Calculations on the (010) surface of HfTi2CrC4 (space group C2/m) (4.6 Å film) with PBEsol yield a calculated bandgap of 0.00 eV.
With r2SCAN, we obtain for the (11-20) surface of SrNiAl2 (space group R-3m) (6.3 Å film) a calculated bandgap of 0.00 eV.
Calculations on the (010) face of BaLa$_5$Sb$_6$ (space group C2/m) (6.9 Å film) with HSEsol yield a calculated bandgap of 0.00 eV.
With HSE06, we obtain for Nb$_5$Mo (space group P4/mmm) a calculated bandgap of 0.00 eV.
With r2SCAN+SOC, we obtain for the (11-20) surface of Hf2ZrNbN4 (space group P-6m2) (7.7 Å film) a calculated bandgap of 0.00 eV.
With HSE06, we obtain for the (311) face of La$_2$NiGa$_6$ (space group Fm$\bar{3}$m) (10.6 Å film) a calculated bandgap of 0.00 eV.
With rev-vdW-DF2, we obtain for the (100) face of Zr$_2$AuGe$_2$ (space group P4/mbm) (10.2 Å film) a calculated bandgap of 0.00 eV.
Calculations on Hg$_5$S$_2$Se$_2$Te (space group I$\bar{4}$m2) with LDA yield a calculated bandgap of 0.00 eV.
Calculations on Hf2Co7NiGa6 (space group Fmm2) with PBEsol yield a calculated bandgap of 0.00 eV.
Calculations on cesium dibromoiodide (CsIBr$_2$) (space group R$\bar{3}$m) with r2SCAN+D3(BJ) yield a calculated bandgap of 2.14 eV.
Calculations on the (11$\bar{2}$0) face of NaScS$_2$ (space group R$\bar{3}$m) (7.4 Å film) with HSE06 yield a calculated bandgap of 3.18 eV.
With PBEsol, we obtain for LaSeCl (space group Pnma) a calculated bandgap of 1.14 eV.
With HSE06, we obtain for LaYLu$_2$O$_6$ (space group Pmn2$_1$) a calculated bandgap of 6.41 eV.
With vdW-DF, we obtain for Ba$_2$SnAl (space group Cm) a calculated bandgap of 0.00 eV.
With LDA, we obtain for CaAgTeCl (space group C2/m) a calculated bandgap of 1.66 eV.
With HSE06, we obtain for the (001) face of LaPd$_4$Sn$_6$ (space group I$\bar{4}$2m) (15.0 Å film) a calculated bandgap of 0.00 eV.
With HSE06, we obtain for barium magnesium fluoride (BaMgF$_4$) (space group Cmc2$_1$) a calculated bandgap of 9.16 eV. In the lab, it shows an optical gap of 9.5 eV (absorption onset from transmission and excitation spectra).
With r2SCAN, we obtain for the (10$\bar{1}$1) face of Mg$_6$Pt$_2$Ag (space group P$\bar{3}$m1) (10.8 Å film) a calculated bandgap of 0.00 eV.
With HSE06, we obtain for a thin (010)-oriented layer of Ge$_3$O$_4$ (about 12 Å thick) a calculated bandgap of 2.53 eV.
With HSE12, we obtain for the (100) face of titanium orthosilicate (TiSiO$_4$) (space group P$\bar{4}$2$_1$m) (6.6 Å film) a calculated bandgap of 4.57 eV.
Calculations on a thin (11$\bar{2}$0)-oriented layer of SrAlSiH (about 8 Å thick, with Cl for the outermost H) with PBEsol yield a calculated bandgap of 0.71 eV.
With HSEsol, we obtain for PdAu6In2 (space group C2/m) a calculated bandgap of 0.00 eV.
Calculations on SiC$_2$N$_4$ (space group Pn$\bar{3}$m) with GW (G0W0@r2SCAN) (remark: doubtful: the step to a band edge, which was taken from another method's bands, may not hold here) yield a calculated bandgap of 6.39 eV.
Calculations on the (100) face of FeNi$_4$Al (space group C2/m) (15.2 Å film) with PBEsol yield a calculated bandgap of 0.00 eV.